DFT results

1. Ti2ScN (space group P63/mmc): PET-OMat-S (machine-learned potential) formation energy -0.9 eV/atom
2. cubic ZnSe, +0.75% equibiaxial strain in (001): AM05 volume per atom 23 Å^3/atom [measured: unstrained ZnSe (F-43m): volume 22.55 Å³/atom (diffraction)]
3. CaF2 (space group Fm-3m), +4.5% (001) biaxial strain, out-of-plane dimension fixed: PBE calculated direct band gap 6.912 eV [measured: unstrained CaF2 (Fm-3m): smallest direct gap 12.1 eV (far-UV reflectance)]
4. TaCoCuAl (space group P4mm): r²SCAN volume per atom 13 Å^3/atom
5. SbAl3As4 (space group P-43m): PET-OMAD-S (machine-learned potential) (remark: without LO-TO splitting) highest-frequency Γ mode without LO–TO splitting 331 cm-1
6. Ti2NbTaN4 (space group Cmmm): PET-MAD-S 1.6 (machine-learned potential) (remark: without LO-TO splitting) highest-frequency Γ mode without LO–TO splitting 604 cm-1
7. perovskite BaSnO3, at 5 GPa: PBEsol volume per atom 14 Å^3/atom [measured: BaSnO3 (Pm-3m) at ambient pressure: volume 13.87 Å³/atom (diffraction)]
8. ScCuS2 (space group P3m1): SCAN (remark: doubtful: it includes the strain energy of another functional's geometry) formation energy -1.5 eV/atom
9. AuCu3-type ScIn3 (space group Pm-3m): r²SCAN electron MFP at room temperature 8.465 nm
10. wurtzite BP (space group P63mc), at 6 GPa: r2SCAN+rVV10 volume per atom 11 Å^3/atom [measured: BP (F-43m) at ambient pressure: volume 11.68 Å³/atom (diffraction)]
11. w-BN (space group P63mc): PET-OMAD-S (machine-learned potential) volume per atom 6 Å^3/atom [measured: BN (F-43m): volume 5.91 Å³/atom (diffraction)]
12. LaNi2P2 (space group I4/mmm): PET-OMAD-S (machine-learned potential) VRH shear modulus G 67.45 GPa, E_VRH 170.3 GPa, C11 251.3 GPa, C12 84.35 GPa, C13 83.23 GPa, C33 129.3 GPa
13. cubic K2SiF6: HSE06@PBE calculated bandgap 9.8 eV [measured: optical gap 9.6 eV (powder, 7.3 K, exciton peak in synchrotron VUV luminescence excitation spectrum)]
14. AuAgLi2 (space group Fm-3m): r2SCAN+rVV10 density of states within about 0.2 eV of the Fermi energy 0.255 states/eV per atom, Fermi-surface average of vF 10.17 10⁵ m/s
15. Ti3HfCN3 (space group P4mm): PBEsol C33 570.0 GPa, C44 163.1 GPa, VRH Poisson's ratio 0.218, longitudinal sound speed in the polycrystalline material 8.263 km s⁻¹, polycrystalline transverse sound velocity 4.960 km s⁻¹, ΘD (elastic) 756.2 K
16. NaNSe3 (space group R-3c): PBE (remark: doubtful: it includes the strain energy of another functional's geometry) formation energy 0.2 eV/atom
17. WTaSi (space group Ima2): PBEsol mass density 14.45 g/cm^3, ⟨dNN⟩ 2.547 Å, cell length a 4.989 Å, lattice parameter b 6.016 Å, c-axis lattice parameter 6.018 Å, avg. NN distance at the W site (15 neighbors) 2.953 Å
18. Al3P2As (space group Imm2): LDA (remark: doubtful: it includes the strain energy of another functional's geometry) formation energy -0.6 eV/atom
19. GeC (space group R-3m), +1.2% equibiaxial strain in (0001): PBEsol C33 402.5 GPa, C44 97.30 GPa, E_strained − E_unstrained 4.597 meV/atom, mean in-plane normal stress in the tension-positive convention 5.039 GPa, VRH Poisson's ratio 0.162, longitudinal sound speed in the polycrystalline material 7.556 km s⁻¹
20. LaAlO3 (space group P-6m2): GW (G₀W₀@PBE) calculated bandgap 3.2 eV [measured: LaAlO3 (perovskite, R-3c): band gap 5.6 eV]
21. YTe (space group P-6m2): PBE+SOC calculated bandgap 0.0 eV [measured: YTe (Fm-3m): band gap 0 eV (a metal, no gap)]
22. NaYSe2 (space group R-3m), -1.6% equibiaxial strain in (0001): PBEsol bulk modulus 45 GPa
23. CdO (space group Fm-3m), at 8 GPa: SCAN volume per atom 12 Å^3/atom [measured: CdO (Fm-3m) at ambient pressure: volume 12.94 Å³/atom (diffraction)]
24. PdZn (space group P4/mmm), with the lattice vectors of NiZn: PET-OMAD-S (machine-learned potential) VRH shear modulus G 119.3 GPa, E_VRH 324.4 GPa, C11 592.2 GPa, C12 248.2 GPa, C13 346.7 GPa, C33 422.0 GPa